DFT results

Task: estimate the DFT (r2SCAN) result for K$_2$MnFeF$_7$ (space group Imma).
Answer: largest single-site spin moment (m$_{max}$) 4.570 μ_B

Task: estimate the DFT (PBEsol) result for NaO2Br (space group C2/c) (on the lattice of NaO2Cl).
Answer: S-wave velocity of the polycrystalline material 1.979 km/s and Debye temperature (elastic) 267.4 K

Q: What does DFT (PBEsol) give for Hf$_2$Ta$_3$Al$_6$ (space group Cmmm)?
A: The DOS within ~0.4 eV of E$_F$ is 0.535 states/eV per atom.

Q: What does rMS-RPBEl give for Lu$_3$ScSb$_4$ (space group Pm$\bar{3}$m) (uniaxial strain ε = -1.5% along [111]) (remark: doubtful)?
A: The imaginary part of the refractive index at 589 nm is 2.120.

Task: estimate the DFT (LDA) result for Fe$_4$Co (space group C2/m).
Answer: DOS within ~0.2 eV of E$_F$ 0.907 states/eV per atom, spin polarisation of the electronic states near the Fermi level 10.90 % and largest single-site spin moment (m$_{max}$) 2.358 μ_B

Q: What does DFT (LDA) give for a nanosheet of hafnium disulphide?
A: The E$_{vac}$ − E$_{VBM}$ is 6.4 eV.

Q: What does r²SCAN+SOC give for Ti2Rh (space group I4/mmm) (at 2.5 GPa)?
A: The V/N is 15 Å^3/atom.

Q: What does hybrid DFT (HSE06) give for ZrNiCuIn (space group F-43m)?
A: The calculated E$_{gap}$ is 0.0 eV.

Q: What does hybrid DFT (HSE06) give for YSc2InC (space group P4/mmm)?
A: The bulk modulus is 97 GPa.

Task: estimate the HISS result for C$_{24}$H$_{10}$F$_{24}$N$_{10}$Rh$_2$ (space group P$\bar{1}$).
Answer: calculated E$_{gap}$ 5.2 eV

Q: What does rVV10 give for C$_{28}$H$_{12}$F$_4$N$_4$O$_2$S$_2$ (space group P$\bar{1}$) (4 GPa)?
A: The V/N is 9 Å^3/atom.
Experimentally, C28H12F4N4O2S2 (P-1) at ambient pressure has a volume of 11.58 Å³/atom (298 K, diffraction).

Task: estimate the DFT (LDA) result for ZnNiN (space group P4/mmm) (keeping the MgNiN lattice).
Answer: magnetization M 0.0 μB per atom

Q: What does hybrid DFT (HSE06) give for Mg2Sc3MnS8 (space group R-3m) (at 2 GPa)?
A: The magnetization M is 0.3 μB per atom.

Task: estimate the rev-vdW-DF2 result for ZrMo$_2$S$_8$ (space group P$\bar{3}$m1).
Answer: V/N 25 Å^3/atom

Task: estimate the optB88-vdW result for Si$_2$SbTe$_2$Se (space group Pm).
Answer: V/N 29 Å^3/atom

Task: estimate the N12 result for Dy2CuO4 (space group I4/mmm) (remark: doubtful: it includes the strain energy of another functional's geometry).
Answer: formation energy from the elements -2.4 eV atom⁻¹

Task: estimate the DFT (r2SCAN) result for Fe$_3$C$_2$ (space group Cmcm) (remark: doubtful).
Answer: magnetization M 0.7 μB per atom

Q: What does PBEsol+DMFT give for beta-zinc pyrovanadate (space group C2/m) (under biaxial strain of -4.5% in the (001) plane)?
A: The largest local d moment surviving at long times in the paramagnet is 0.000 μ_B and the largest instantaneous d-shell moment m$_{inst}$ is 1.466 μ_B.

Q: What does DFT (r2SCAN) give for In2Ga3Al2P7 (space group R3m) (+1.5% uniaxial strain along [1-100])?
A: The unit-cell parameter c is 67.73 Å, the density is 3.828 g cm⁻³, the average distance from each atom to its closest neighbor is 2.385 Å, the min. Ga–1NN distance is 2.350 Å, the largest Ga–ligand distance in the first coordination shell is 2.422 Å and the ⟨ε$_⊥$⟩ is -0.353 %.

Q: What does DFT (LDA) give for W$_2$MoSiC$_4$ (space group P3m1) (P3m1-ordered, unlike-pair fraction 10%)?
A: The DOS within ~0.4 eV of E$_F$ is 0.530 states/eV per atom.

Task: estimate the TM result for Pb$_4$HgSTe$_4$ (space group I4mm) (remark: doubtful: it includes the strain energy of another functional's geometry).
Answer: formation energy from the elements -0.3 eV atom⁻¹

Q: What does DFT (r2SCAN) give for Ta7Rh6 (space group R-3m)?
A: The V/N is 16 Å^3/atom.

Q: What does DFT (PBEsol) give for Li$_2$GeTe$_3$ (space group Imm2)?
A: The V/N is 29 Å^3/atom.

Q: What does SCAN+rVV10 give for trigonal Se (space group P3121) (remark: doubtful: it relaxed to a cell whose proportions differ from the given one's by over 8%)?
A: The V/N is 27 Å^3/atom.
Experiment gives it a volume of 27.10 Å³/atom (diffraction).

Q: What does AM05 give for Ti$_2$Ni$_4$AlGa (space group P4/mmm) (remark: doubtful: it relaxed to a cell whose proportions differ from the given one's by over 8%)?
A: The V/N is 12 Å^3/atom.

Q: What does DFT (r2SCAN) give for NbCrMo$_2$C$_2$N$_2$ (space group P$\bar{3}$m1) (uniaxial strain ε = -1.5% along [11$\bar{2}$0])?
A: The V/N is 10 Å^3/atom.

Task: estimate the WC result for copper aluminum sulfide (space group R$\bar{3}$m) (remark: doubtful: it includes the strain energy of another functional's geometry).
Answer: formation energy from the elements -0.7 eV atom⁻¹

Task: estimate the optPBE-vdW result for NbWCo$_{10}$ (space group P312) (1.5 GPa).
Answer: DOS within ~0.4 eV of E$_F$ 1.358 states/eV per atom, spin polarisation of the electronic states near the Fermi level -33.05 % and largest single-site spin moment (m$_{max}$) 1.102 μ_B

Task: estimate the DFT (PBEsol) result for Lu$_4$Sc$_2$RhO$_{12}$ (space group P1).
Answer: largest single-site spin moment (m$_{max}$) 1.222 μ_B

Q: What does LDA (VWN) give for CeCoSi (space group P4/nmm)?
A: The DOS within ~0.2 eV of E$_F$ is 2.907 states/eV per atom and the largest single-site spin moment (m$_{max}$) is 0.000 μ_B.

Task: estimate the HSE06+D3(BJ) result for C8H5ClN4 (space group P-1) (at 1.5 GPa).
Answer: CBM effective mass 1.70 m_e

Q: What does PET-OMat-S (machine-learned potential) give for ErPt$_3$ (space group Pm$\bar{3}$m)?
A: The bulk modulus is 173 GPa.